[r²SCAN] beta-Li3VO4: calculated energy band gap = 4.3 eV [experimental value: optical gap 3.87 eV (single crystal, UV-visible transmission edge)]